Calculated properties

crystal, space group, system, method, remark, result, lab value
Mo3PtS7Te, Pm, -1.2% uniaxial strain along [100], OFR2, "doubtful: the average over energy may be far from the value at the Fermi level itself, and can even change the other way", density of states within about 0.4 eV of the Fermi level 0.145 states/eV per atom, -
Sr₂PtAuAl₁₂, #139, -, mBEEF, -, density of states within about 0.4 eV of the Fermi level 0.231 states/eV per atom, -
SrLaCu₂Ga₁₂, #139, -, AM05, -, density of states within about 0.4 eV of the Fermi level 0.248 states/eV per atom, -
VMnCo₄Ga₂, #166, biaxially strained by +1.5% in the (0001) plane, r²SCAN, -, "density of states within about 0.4 eV of the Fermi level 0.592 states/eV per atom; spin polarisation near the Fermi level 22.76 %; largest spin moment on one atom 3.373 μB; energy relative to the unstrained cell 6.601 meV/atom; mean in-plane stress, positive in tension 5.785 GPa", -
TaMoN₂, #25, "Pmm2 ordering, 50% unlike pairs", BEEF-vdW, -, density of states within about 0.4 eV of the Fermi level 0.401 states/eV per atom, -
Ba₃CoNb₂O₉ (barium cobalt niobate), #164, shear strain of +6.75% between the [0001] and [112̄0] directions, AM05, -, density of states within about 0.4 eV of the Fermi level 0.237 states/eV per atom; spin polarisation near the Fermi level -85.91 %; largest spin moment on one atom 2.526 μB, "unstrained Ba3CoNb2O9 (P-3m1): ordered moment 1.02 μB (for Co, 0.244 K, neutron powder diffraction)"
ZrTi5N8, Cmmm, -, r²SCAN, -, density of states within about 0.4 eV of the Fermi level 0.300 states/eV per atom, -
FePd₅Sb, #123, "-2.25% strain along the [110] axis, no transverse cell relaxation", PBEsol, -, "density of states within about 0.4 eV of the Fermi level 0.527 states/eV per atom; largest spin moment on one atom 3.393 μB; energy relative to the unstrained cell 7.135 meV/atom; uniaxial stress, positive in tension -6.613 GPa", -
InAl₅As₄Bi₂, #156, -, WC, -, density of states within about 0.4 eV of the Fermi level 0.169 states/eV per atom, -
TaMnIrRh, #119, -, HSE06, doubtful: it relaxed to a cell whose proportions differ from the given one's by over 8%, density of states within about 0.4 eV of the Fermi level 0.302 states/eV per atom; largest spin moment on one atom 4.357 μB, -
HfRuGe, #62, -, HSE06, -, density of states within about 0.4 eV of the Fermi level 0.176 states/eV per atom, -
Ni2Au3CuSn6, P-31c, -, BEEF-vdW, -, density of states within about 0.4 eV of the Fermi level 0.402 states/eV per atom, -